{"formula": "K6CdTl6Pb6", "sg": "R-3, No. 148", "case": "temperature: 300", "xc": "Boltzmann equation in PET-MAD, on a structure that the potential relaxed and DFT didn't", "κ_C/(κ_P + κ_C) at 300 K (phonon BTE, ML potential) [%]": 43.85, "four-phonon scattering fraction for heat-carrying phonons at 300 K (BTE, MLIP) [%]": 16.5, "phonon mean free path at 50% cumulative lattice thermal conductivity at 300 K (BTE, machine-learning potential) [nm]": 14.9, "lattice thermal conductivity κ_a at 300 K (Boltzmann transport, ML potential) [W/m-K]": 0.22, "MLIP-BTE κ_l ∥ b at 300 K [W/m-K]": 0.22, "lattice thermal conductivity κ_L in the c direction at 300 K from the phonon BTE with a machine learning interatomic potential [W/m-K]": 0.28}
{"formula": "Bi2O3", "sg": "Fd-3m, No. 227", "xc": "r2SCAN+rVV10", "calculated density [g/cm3]": 8.85, "cohesion energy [eV/atom]": 4.03, "lab value": "Bi2O3 (bismite, P21/c): density = 9200 kg/m³ (298 K); Bi2O3 (monoclinic, P21/c): cohesive energy = 3.573 eV per atom (0 K)"}
{"formula": "BiAsO3", "sg": "Pnn2", "xc": "r2SCAN+D4", "heat of formation [eV/atom]": -1.4}
{"formula": "D019 Fe3Sn", "sg": "P63/mmc", "case": "(21-30) surface", "xc": "r²SCAN", "work function φ [eV]": 4.3}
{"formula": "RbAlTe2", "sg": "I4/mcm, No. 140", "xc": "r2SCAN+rVV10", "bulk elastic modulus [GPa]": 23}
{"formula": "Cu2ZnGeTe4", "sg": "Pc, No. 7", "case": "temperature: 300", "xc": "Boltzmann equation in PET-MAD, on a structure that the potential relaxed and DFT didn't", "MLIP-BTE ⟨κ_lat⟩ at 300 K [W/m-K]": 7.75, "phonon thermal conductivity in the direction of highest conductivity at 300 K from Boltzmann transport calculations with an ML potential [W/m-K]": 8.33, "κ_L along the lowest-κ direction at 300 K (MLIP, BTE) [W/m-K]": 7.44, "ratio of κ_L along the most conductive direction to that along the least conductive at 300 K (Boltzmann transport, ML interatomic potential)": 1.12, "mean lattice contribution to the thermal conductivity at 300 K with all elements monoisotopic (Boltzmann equation, machine-learnt potential) [W/m-K]": 7.91, "average fractional linewidth Γ/ω at T = 300 K from the phonon BTE with an ML potential [%]": 1.22, "lab value": "Cu2ZnGeTe4 (I-4): thermal conductivity = 3.8 W/(m K) (295 K, less the electrons' part, lattice part)"}
{"formula": "CaHgO2", "sg": "C2/m, No. 12", "xc": "r2SCAN+rVV10", "largest longitudinal-mode acousto-optic figure of merit [10⁻¹⁵ s³/kg]": 10.53, "maximum Brillouin figure of merit n⁷p²/(ρv) [10⁻⁹ m² s/kg]": 189.8}
{"formula": "Ga2Te3", "sg": "Cc, No. 9", "xc": "r2SCAN+rVV10", "calculated density [g/cm3]": 5.56, "E_compound − E_competing phases [meV/atom]": -4, "cohesion energy [eV/atom]": 3.10, "lab value": "Ga2Te3 (F-43m): cohesive energy = 3.04 eV per atom (heats of formation); Ga2Te3 (sphalerite, F-43m): density = 5.75 g/cm³"}
{"formula": "BaCu2O4", "sg": "Pnma, No. 62", "case": "temperature: 300", "xc": "Boltzmann equation in r2SCAN+U", "orientation-averaged phonon thermal conductivity at T = 300 K from r²SCAN+U Boltzmann transport calculations [W/m-K]": 8.51, "smallest eigenvalue of the κ_lat tensor (r2SCAN+U, T = 300 K) [W/m-K]": 1.94, "ratio of the largest to the smallest principal lattice thermal conductivity at 300 K in r2SCAN with a Hubbard U correction": 10.7, "r2SCAN+U average phonon linewidth-to-frequency ratio at 300 K [%]": 1.9, "κ_C/(κ_P + κ_C) at T = 300 K (r2SCAN+U phonon BTE) [%]": 7.47}
{"formula": "A-site-ordered quadruple perovskite PbHg3Ti4O12", "sg": "Im-3, No. 204", "xc": "r2SCAN+rVV10", "bulk elastic modulus [GPa]": 211}
{"formula": "Ag3Sn2Ge3P6", "sg": "I-43m, No. 217", "case": "temperature: 600, bands: hse06, carriers: holes, doping: 19", "xc": "strained cells' stresses (r2SCAN+rVV10)", "longitudinal modulus used as AMSET input [GPa]": 125}
{"formula": "SiS2", "sg": "Pmc21, No. 26", "xc": "r2SCAN+rVV10", "atomic volume [Å3/atom]": 22, "lab value": "SiS2 (I-42d): volume = 21.34 Å³/atom (diffraction)"}
{"formula": "Lu2O2Se", "sg": "P-3m1, No. 164", "case": "temperature: 300", "xc": "r2SCAN+rVV10", "κ_L,c(300 K) from DFT (r2SCAN) + phonon BTE [W/m-K]": 11.41}
{"formula": "CaCuO2", "sg": "Cmcm", "xc": "r2SCAN+U+rVV10", "heat of formation [eV/atom]": -2.1}
{"formula": "Ba3Al6Ge2O16", "sg": "C2, No. 5", "xc": "r²SCAN", "atomic volume [Å3/atom]": 15}
{"formula": "SrCuTeF", "sg": "P4/nmm, No. 129", "xc": "r2SCAN+rVV10", "calculated density [g/cm3]": 6.09, "E_compound − E_competing phases [meV/atom]": 3, "cohesion energy [eV/atom]": 4.50}
{"formula": "(110) Na4AgAu surface", "sg": "P4/mcc, No. 124", "xc": "r²SCAN", "surface energy [J/m2]": 0.4}
{"formula": "Fe2O(PO4)", "sg": "C2/c, No. 15", "xc": "r2SCAN+U", "atomic volume [Å3/atom]": 11, "lab value": "volume = 11.10 Å³/atom (diffraction)"}
{"formula": "NiPt7Si4", "sg": "P-42m, No. 111", "xc": "r²SCAN", "elastic shear modulus [GPa]": 59, "elastic modulus (E) [GPa]": 164}
{"formula": "SnAs2", "sg": "Pbam, No. 55", "xc": "r2SCAN+rVV10", "atomic volume [Å3/atom]": 27}
{"formula": "Au4Cd3Zn", "sg": "P4/mmm, No. 123", "xc": "r²SCAN", "elastic shear modulus [GPa]": 18, "elastic modulus (E) [GPa]": 51}
{"formula": "In7GaP8", "sg": "F-43m, No. 216", "xc": "r2SCAN's bands fitted to HSE06's (with spin-orbit coupling)", "energy gap E_g of the band structure used, at the HSE06+SOC level [eV]": 1.42}
{"formula": "Ga2GeS", "sg": "I-42d, No. 122", "case": "temperature: 900, bands: hse06, carriers: holes, doping: 19", "xc": "perturbation theory (r2SCAN)", "ε_∞ used in AMSET": 11.1}
{"formula": "PbSb2O6-type SrSb2O6", "sg": "P-31m", "xc": "r²SCAN", "elastic shear modulus [GPa]": 50, "elastic modulus (E) [GPa]": 130}
{"formula": "Tl2Ag2TeS", "sg": "P21/m, No. 11", "case": "pair: S Te", "xc": "a learned potential, in random cells that it relaxed and DFT didn't", "MLIP ordering energy (MLIP-relaxed cells, no DFT relaxation) [meV/atom]": 2}
{"formula": "ZnAlON", "sg": "Pmc21", "xc": "MPB, on r2SCAN with the gap of HSE06", "minimum waveguide pitch (two guides, λ = 450 nm) [nm]": 786}
{"formula": "Li3BeGeP3", "sg": "Cm, No. 8", "xc": "r²SCAN", "calculated density [g/cm3]": 2.50, "E_compound − E_competing phases [meV/atom]": 77, "cohesion energy [eV/atom]": 3.33}
{"formula": "Ba2Zn5O7", "sg": "Pmn21, No. 31", "xc": "r2SCAN, of the electrons alone, at long wavelengths", "birefringence magnitude": 0.027, "refractive index n": 2.051}
{"formula": "CoTiTe", "sg": "F-43m", "xc": "LDA", "calculated density [g/cm3]": 8.06, "E_compound − E_competing phases [meV/atom]": 90, "electronic density of states at the Fermi level N(E_F) [per eV per atom]": 1.50}
{"formula": "Mg2HgSe3", "sg": "P3m1", "case": "(11-20) surface", "xc": "r²SCAN", "VBM depth below vacuum [eV]": 5.9}
{"formula": "HfTiC2", "sg": "R-3m, No. 166", "xc": "r²SCAN", "heat of formation [eV/atom]": -1.0}
{"formula": "CuMnO3", "sg": "P-1, No. 2", "xc": "r2SCAN+U", "calculated density [g/cm3]": 5.69, "E_compound − E_competing phases [meV/atom]": 3}